Q: What does PBEsol give for WTeMo2O12 (Cm, monoclinic) (-1.5% biaxial strain in (001), no Poisson relaxation)?
A: The mean nearest-neighbour (NN) spacing is 1.807 Å, the shortest W–neighbor distance in the first coordination shell is 1.778 Å and the distance from tungsten to the furthest atom in its first coordination sphere is 2.097 Å.

Q: What does HSE06@PBE give for ordered Ge1.5Si1.5N4 (P-6, hexagonal) (-1% [0001] uniaxial strain)?
A: The theoretical energy band gap is 4.39 eV.

Task: estimate the PET-OMAD-S (machine-learned potential) result for ZrWGe (Ima2, orthorhombic) (remark: without LO-TO splitting).
Answer: highest Γ-point phonon frequency 299 1/cm

Q: What does MACE-MPA-0 (machine-learned potential) give for Ag2TaNbO6 (R-3)?
A: The c44 is 66.93 GPa, the ν (Hill average) is 0.314, the polycrystalline longitudinal sound velocity is 5.765 km/s, the polycrystalline transverse sound velocity is 3.003 km/s and the Debye temperature from elastic constants is 430.4 K.

Task: estimate the PET-OMat-S+D3(BJ) (machine-learned potential) result for VAsO5 (Pmn2_1, orthorhombic) (-1.5% (001) biaxial strain).
Answer: volume 13.0 A^3/atom
Experimentally, unstrained VAsO5 (P21/c) has a volume of 11.92 Å³/atom (298 K, diffraction).

Q: What does PBE give for NaCl-type LaAs?
A: The mass density is 5.980 g/cm^3, the mean nearest-neighbour (NN) spacing is 3.096 Å, the a is 6.193 Å and the avg. NN distance at the As site (6 neighbors) is 3.096 Å.
In the lab, it shows a = 6.167 Å.

Task: estimate the MACE-MPA-0 (machine-learned potential) result for Ca2Mg4AsBi3 (Cm).
Answer: formation enthalpy -0.62 eV per atom

Q: What does GFN1-xTB (tight binding) give for ordered In0.4Al0.6P0.6As0.4 (R3m, rhombohedral) (+1.6% (0001) biaxial strain)?
A: The ΔE vs. the undeformed cell is 4.412 meV per atom and the direction-averaged in-plane stress σip (positive for tension) is 1.894 GPa.